Simulation summary

CoBr2, 2D sheet, +2.4% uniaxial strain along a shortest lattice vector
functional: DFT (PBEsol)
vacuum work function: 5.7 eV

rhombohedral YGa5Al2O12 (R3)
functional: MACE-MPA-0 (machine-learned potential)
bulk modulus B: 190 GPa

trigonal CdZnS2 (P3m1)
functional: DFT (PBEsol)
mean atomic volume: 22 Å^3/atom

cubic AlIn3P4 (P-43m)
functional: DFT-LDA
calculated Eg: 1.2 eV
observed: AlIn3P4 (alloy, P63mc): band gap = 2.05 eV (nanostructure, 300 K, cathodoluminescence)

RuAuAg2 (Pmm2)
functional: optB88-vdW
electronic DOS in a window of about ±0.2 eV centered on the Fermi energy: 0.774 states/eV per atom
mean carrier speed at the Fermi energy: 3.437 10⁵ m/s

CuAlPBr, 2D sheet, -0.5% biaxial strain in its plane
functional: DFT (PBE)
⟨dNN⟩: 2.357 angstrom
separation of the outermost nuclei along the surface normal: 3.708 angstrom
shortest Al–neighbor distance in the first coordination shell: 2.221 angstrom
distance from aluminum to the furthest atom in its first coordination sphere: 2.221 angstrom

rhombohedral HfSn3S8 (R-3m), +0.5% biaxial strain in the (0001) plane
functional: DFT (PBEsol)
cell parameter a: 7.358 angstrom
c-axis length: 17.76 angstrom
mass density: 4.733 g/cm³
⟨dNN⟩: 2.561 angstrom
shortest Sn–neighbor distance in the first coordination shell: 2.569 angstrom
distance from tin to the furthest atom in its first coordination sphere: 2.579 angstrom

SnBiSbSe4 (R3m)
functional: DFT-LDA
mean atomic volume: 26 Å^3/atom

trigonal Sc2O3 (P-3m1)
functional: rigid-ion Morse (force field)
total-energy difference E − E_R-3c: 259.3 meV atom⁻¹

rhombohedral GaAlO3 (R3c), -1% biaxial strain in the (0001) plane
functional: PET-MAD-S 1.6 (machine-learned potential)
ΔE vs. the undeformed cell: 3.052 meV atom⁻¹
average in-plane stress (tensile positive): -5.528 GPa

tetragonal Ba2ZrTiO6 (P4/mmm), -1% uniaxial strain along [110]
functional: PET-OMAD-S (machine-learned potential)
ΔE vs. the undeformed cell: 1.135 meV atom⁻¹
longitudinal stress in uniaxial tension (+) or compression (−): -2.718 GPa

cubic CdZnAl4O8 (F-43m)
functional: DFT (PBEsol)
bulk modulus B: 194 GPa

trigonal LiAgB2Si2 (P-3m1)
functional: DFT (PBE)
ΔHf: 0.1 eV atom⁻¹

double perovskite Ba2ZnMoO6, at 16 GPa
functional: DFT (r2SCAN)
static εr: 23

monoclinic SnPdSe4 (P2/m)
functional: vdW-DF
remark: doubtful: it relaxed to a cell whose proportions differ from the given one's by over 8%
electronic DOS in a window of about ±0.2 eV centered on the Fermi energy: 0.116 states/eV per atom

tetragonal IrAg2CuAl2 (P-4m2)
functional: MACE-MPA-0 (machine-learned potential)
softest optical mode frequency at q = 0 (negative if unstable): -42.12 1/cm

SnSe, sheet, +1.2% biaxial strain in its plane
functional: DFT (PBE)
ionization potential (IP): 4.5 eV

InTe, sheet
functional: DFT (PBE)
CBM depth below vacuum: 3.8 eV

orthorhombic ScNiAl (Amm2)
functional: DFT (PBE)
max. atomic spin moment ms: 0.000 Bohr magnetons

hexagonal Ta6AlSiC4 (P-6m2)
functional: MACE-MPA-0 (machine-learned potential)
mean atomic volume: 13 Å^3/atom

orthorhombic HfTiGe2 (Pmma), -1.2% uniaxial strain along [001]
functional: DFT (PBE)
remark: doubtful
ΔE vs. the undeformed cell: 0.693 meV atom⁻¹
longitudinal stress in uniaxial tension (+) or compression (−): -0.999 GPa

monoclinic CdHgZn2Te4 (Cm), +1% uniaxial strain along [010]
functional: DFT (PBE)
calculated Eg: 0.3 eV

TaTi3Si4 (Pmmm), -0.8% biaxial strain in the (001) plane
functional: DFT (r2SCAN)
cell parameter a: 3.549 angstrom
cell parameter along the b axis: 4.362 angstrom
c-axis length: 7.593 angstrom
mass density: 6.172 g/cm³
⟨dNN⟩: 2.592 angstrom
shortest Ti–neighbor distance in the first coordination shell: 2.576 angstrom

tetragonal TlGaBi2 (P4/mmm), -1% biaxial strain in the (001) plane
functional: PET-OMAD-S (machine-learned potential)
ΔE vs. the undeformed cell: 0.650 meV atom⁻¹
average in-plane stress (tensile positive): -0.371 GPa

cubic ZrO2 (Fm-3m)
functional: PET-OMAD-S (machine-learned potential)
remark: without LO-TO splitting
ω_max(Γ): 561 1/cm
observed: ZrO2 (monoclinic, P21/c): highest zone-centre phonon = 757 cm⁻¹ (highest Raman-active mode, Raman spectroscopy)

alpha-LiIO3, +1% uniaxial strain along [0001]
functional: PET-OMat-S+D3(BJ) (machine-learned potential)
mean atomic volume: 13 Å^3/atom
observed: unstrained LiIO3 (P63): volume = 13.44 Å³/atom (diffraction)

tetragonal Li2La2Ti3O10 (I4/mmm), at 4 GPa
functional: DFT (PBEsol)
cell parameter a: 3.823 angstrom
c-axis length: 25.57 angstrom
mass density: 5.290 g/cm³
⟨dNN⟩: 1.961 angstrom
shortest Li–neighbor distance in the first coordination shell: 1.983 angstrom
distance from lithium to the furthest atom in its first coordination sphere: 1.983 angstrom
observed: Li2La2Ti3O10 (I4/mmm) at ambient pressure: a = 3.83, c = 26.56 Å (powder X-ray diffraction)

trigonal TaSi3C4 (P3m1)
functional: MACE-MPA-0 (machine-learned potential)
Hill-averaged shear modulus GH: 92.37 GPa
VRH-averaged elastic modulus E: 239.1 GPa
c11: 346.1 GPa
c12: 114.9 GPa
c13: 116.5 GPa
c33: 353.6 GPa

orthorhombic SnV4Ge5 (Imm2), on the lattice of SnSi4Ge5
functional: DFT (PBEsol)
remark: doubtful
electronic DOS in a window of about ±0.2 eV centered on the Fermi energy: 0.860 states/eV per atom
spin polarisation near the Fermi level: 11.81 %
max. atomic spin moment ms: 1.039 Bohr magnetons

orthorhombic CoPt3Ni2Cu6 (Pmm2), +1.2% biaxial strain in the (100) plane
functional: EAM (force field)
mean atomic volume: 12 Å^3/atom

tetragonal K2OsH5Br (I4mm)
functional: DFT (PBE)
remark: not the ground state
ΔHf: -0.2 eV atom⁻¹

trigonal HfMo2Se6 (P-3m1)
functional: DFT-LDA
remark: doubtful: it includes the strain energy of another functional's geometry
ΔHf: -0.7 eV atom⁻¹